According to PBEsol, ScPdCuGe2 in I-4m2, No. 119 has an incompressibility of 125 GPa.
At the r2SCAN level, GdAuF6 in R-3 (remark: doubtful: it relaxed to a cell whose proportions differ from the given one's by over 8%) shows a net magnetization of 0.62 Bohr magnetons per atom.
At the PBEsol level, ordered Ba0.25Sr0.75O in Pm-3m, No. 221 (biaxially strained by -2% in the (001) plane) shows a cell volume per atom of 17.5 A^3/atom.
According to PBEsol, MgZn5S4Te2 in Cm, No. 8 has a lowest zone-center optical phonon frequency (negative if imaginary) of 42.17 1/cm.
At the PET-OMat-S (machine-learned potential) level, Ta2WNb2 in I4mm, No. 107 (remark: without LO-TO splitting) shows a highest phonon wavenumber at q = 0 (without LO–TO splitting) of 206 1/cm.
At the PBEsol level, NaInSe2 in C2, No. 5 shows a cell volume per atom of 26.0 A^3/atom. Experiment gives NaInSe2 (R-3m) a volume of 23.79 Å³/atom (diffraction).
At the HSE06 level, ordered ZnS0.4Te0.6 in I-4m2, No. 119 shows a theoretical VBM–CBM gap of 2.16 eV.
According to PBEsol, SrRuO4F in C2/m, No. 12 has a lowest zone-center optical phonon frequency (negative if imaginary) of 26.60 1/cm.
According to r2SCAN, Ru2MnGa in Fm-3m (on the lattice of Co2MnGa) has a density of states within about 0.2 eV of the Fermi energy of 0.258 states/eV per atom, a ⟨vF⟩ of 4.277 10⁵ m/s, a spin polarisation of the electronic states near the Fermi level of 65.19 % and a max. atomic spin moment ms of 2.514 μ_B.
According to r2SCAN, IrSnTe in P21/c, No. 14 (biaxially strained by -3% in the (001) plane) has a ⟨σ∥⟩ (tension positive) of -8.863 GPa.
According to PBEsol+D3, Sr2AsCl in R-3m, No. 166 (biaxially strained by +1% in the (0001) plane) has a strain-induced change in total energy of 1.012 meV/atom and a ⟨σ∥⟩ (tension positive) of 0.571 GPa.
According to r2SCAN+rVV10, ScRh2Cu in P4/mmm has a cell volume per atom of 14.2 A^3/atom.